Simulation summary

In the lab, KTaO3 (Pm-3m) shows a highest zone-centre phonon of 543 cm⁻¹ (powder, 300 K, infrared reflectivity). Calculations on KTaO3 (Pm-3m) with LDA (remark: without LO-TO splitting) yield a highest phonon wavenumber at q = 0 (without LO–TO splitting) of 564 cm^-1.

With PBE, we obtain for ZrMo3Fe3Si6 (No. 35) (at 5 GPa) (remark: not the ground state) a unit-cell edge length a of 5.061 Å, a lattice parameter b of 8.947 Å, a c of 8.065 Å, a mass per unit volume of 6.503 g/cm3, a nearest-neighbor distance averaged over all atoms of 2.490 Å and a shortest Fe nearest-neighbour distance of 2.443 Å.

Calculations on RuFe3Si4 (No. 146) with LDA yield a volume per atom of 11 Å³ per atom.

Calculations on chromium mononitride (CrN) (No. 186) (on the lattice of MoN) with PBE (remark: doubtful) yield a theoretical bandgap of 0.0 eV.

With PBE, we obtain for ZrRuC (No. 189) (+1.2% biaxial strain in the (11-20) plane) a strain component in the direction normal to (11-20) of -0.890 %.

Experiment gives Co2MnSi (Fm-3m) an ordered moment of 3.57 μB (Heusler, for Mn). Calculations on full-Heusler Co2MnSi with RPBE yield an electronic density of states near the Fermi level (within about 0.2 eV) of 0.312 states/eV per atom, a mean Fermi velocity ⟨vF⟩ of 5.052 10⁵ m/s, a spin polarization ratio near the Fermi energy of 99.93 % and a maximum atom-resolved spin moment of 2.923 μB.

In experiments on PbCrO3 (Pm-3m), the ordered moment is 2.1 μB (cubic perovskite, for Cr). Calculations on PbCrO3 (No. 221) with r2SCAN (remark: not the ground state) yield an electronic density of states near the Fermi level (within about 0.2 eV) of 0.518 states/eV per atom, a spin polarization ratio near the Fermi energy of 99.91 % and a maximum atom-resolved spin moment of 2.195 μB.

With PBE, we obtain for NaAuC2N2 (R-3) (remark: doubtful) a mh* (harmonic average over directions) of 0.511 m_0.

Calculations on HfSnSSe3 (No. 156) with r2SCAN+D3(BJ) yield a unit-cell edge length a of 3.744 Å, a c of 12.27 Å, a mass per unit volume of 6.311 g/cm3, a nearest-neighbor distance averaged over all atoms of 2.644 Å, a shortest Hf nearest-neighbour distance of 2.661 Å and a maximum distance from Hf to its first-shell neighbors of 2.664 Å.

As measured, MgO (Fm-3m) has a volume of 9.34 Å³/atom (diffraction). Calculations on magnesia (MgO) (No. 136) with PET-OMat-S (machine-learned potential) yield a volume per atom of 13 Å³ per atom.

With PET-OMat-S (machine-learned potential), we obtain for CoMnSSe (No. 160) (remark: doubtful) an elastic constant C44 of 34.74 GPa, a maximum phonon frequency at Γ (simulation cell) of 272.0 cm^-1, a Poisson's ratio from the Hill-averaged bulk and shear moduli of 0.320, a longitudinal sound velocity vl (polycrystalline) of 4.900 km s⁻¹, an aggregate shear-wave velocity VS of 2.521 km s⁻¹ and a Debye temperature ΘD from the average sound velocity of 334.7 K.

Experimentally, CdS (F-43m) has a volume of 24.81 Å³/atom (diffraction). Calculations on cadmium(II) sulfide (CdS) (No. 187) with LDA yield a volume per atom of 20 Å³ per atom.